Calculated properties

With PBEsol, we obtain for TiMn2 in P63/mmc (remark: doubtful: it includes the strain energy of another functional's geometry) a formation energy of -0.3 eV per atom. Experimentally, it has a formation enthalpy of -87 kJ/mol (give or take 0.023, at 298 K, by drop calorimetry).